Simulation summary

Ag2F7NiZn (Imma, No. 74) was studied in r²SCAN, where its net moment equals 0.00 μB/atom.
Within LDA, PdSe (Fm-3m, No. 225) (remark: doubtful: it includes the strain energy of another functional's geometry) is found to have an energy relative to the P42/m structure of 50.20 meV/atom.
CaO6SnSrTi (P4mm, No. 99) was studied in rigid-ion Morse (force field), where its shear modulus (Hill average) equals 96.17 GPa, its Young's modulus (Hill average) equals 241.1 GPa, its elastic constant C11 equals 283.4 GPa, its elastic constant C12 equals 101.2 GPa, its elastic constant C13 equals 101.8 GPa and its elastic constant C33 equals 290.3 GPa.
Within LAK, MoSeTe (P63mc, No. 186) is found to have a mean electron mass of 0.49 m_e.
Within PBE+D3(BJ), PdTe (R-3m) is found to have a density of states within about 0.2 eV of the Fermi level of 0.522 states/eV per atom and a mean Fermi velocity of 7.784 10⁵ m/s.
HfNbTi2O8 (Cmm2) (at 10 GPa) was studied in r²SCAN (remark: doubtful), where its density of states within about 0.4 eV of the Fermi level equals 0.288 states/eV per atom and its spin polarisation near the Fermi level equals 68.20 %.
Within PBE, Al2C2Ca3Hf3 (P-4m2, No. 115) is found to have a density of states within about 0.2 eV of the Fermi level of 0.340 states/eV per atom.
Within PET-OMat-S (machine-learned potential), CoCuS2 (R-3m, No. 166) is found to have an elastic constant C11 of 161.6 GPa, an elastic constant C12 of 101.5 GPa, an elastic constant C13 of 91.45 GPa, an elastic constant C33 of 163.2 GPa and an elastic constant C44 of -4.95 GPa.
Within PBE, Cs2I6MnNi (P-3m1, No. 164) (-1.2% [1-100] uniaxial strain) (remark: doubtful) is found to have a mean electron mass of 1.58 m_e.
BaO2 (Pnma, No. 62) was studied in PBE0@PBE, where its computed smallest direct gap equals 6.098 eV.
A sheet of Cl2Fe was studied in PBEsol, where its density of states within about 0.2 eV of the Fermi level equals 0.725 states/eV per atom, its spin polarisation near the Fermi level equals -100 % and its largest spin moment on one atom equals 3.494 μB.
Within PBE, B2CrIr2Ti (P-62m, No. 189) is found to have a net moment of 0.16 μB/atom. Experimentally, B2CrIr2Ti (phase not stated) has a saturation moment per atom of 0.0083 μB (2 K, at 5 T).
MgFe2O4 (I41/amd) was studied in PBEsol, where its largest spin moment on one atom equals 3.665 μB. Measurements on MgFe2O4 (spinel, Fd-3m) find an ordered moment of 2.48 μB (for Fe, Fe3+ on octahedral B site, 14 mol% Mg on A sites, neutron diffraction).
AuCoMg (Amm2, No. 38) was studied in r²SCAN (remark: doubtful: it includes the strain energy of another functional's geometry), where its energy of formation equals -0.04 eV/atom.
CdI2-type HfS2 was studied in PBE+D3(BJ) (remark: without LO-TO splitting), where its top optical phonon equals 333 cm-1. In the lab, HfS2 (P-3m1) shows a highest zone-centre phonon of 337.4 cm⁻¹ (1T, single crystal, 300 K, Raman scattering).
Within PET-OMat-S (machine-learned potential), In2N3Y (P-3m1, No. 164) is found to have an elastic constant C44 of 74.38 GPa, a Poisson's ratio (Hill average) of 0.276, a longitudinal speed of sound in a polycrystal of 6.096 km/s, a transverse speed of sound in a polycrystal of 3.393 km/s and an elastic Debye temperature of 471.4 K.
Cd4Hg2Se3Te3 (P3m1, No. 156) was studied in PET-MAD-S 1.6 (machine-learned potential) (remark: without LO-TO splitting), where its top optical phonon equals 186 cm-1.
Within PBEsol, sulvanite-type Cu3TaSe4 (P-43m) (+1.6% uniaxial strain along [111]) is found to have a lowest optical phonon at the zone centre (negative if imaginary) of 74.57 cm⁻¹, a mean electronic relative permittivity of 7.453, a long-wavelength refractive index (mean over directions) of 2.730 and a birefringence (extraordinary less ordinary index) of 0.016.
Within PBE, AlCuPt2 (P4/mmm, No. 123) (-1% (100) biaxial strain) is found to have a density of states within about 0.2 eV of the Fermi level of 0.192 states/eV per atom, a mean Fermi velocity of 6.044 10⁵ m/s, an energy relative to the unstrained cell of 2.653 meV/atom and a mean in-plane stress, positive in tension of -3.033 GPa.
CuO4S (F-43m, No. 216) was studied in revPBE, where its density of states within about 0.2 eV of the Fermi level equals 0.987 states/eV per atom, its spin polarisation near the Fermi level equals -97.05 % and its largest spin moment on one atom equals 0.546 μB. Experiment gives CuO4S (Pnma) an ordered moment of 0.83 μB (for Cu, 4.2 K).
A sheet of Sb2SeTe2 was studied in HSE06@PBE (remark: doubtful), where its ionization energy equals 5.57 eV.
InGaAl2P4 (Pm) was studied in GW (G0W0@PBEsol), where its computed smallest direct gap equals 2.184 eV.
CuTa (C2/m, No. 12) (-0.5% [100] uniaxial strain) was studied in PBEsol, where its longest distance from Ta to its first shell of neighbours equals 3.091 Å and its mean transverse strain equals 0.218 %.
Within PBEsol+D3(BJ), ordered AlSe0.5S0.5 (R3m, No. 160) is found to have a mean electron mass of 0.42 m_e.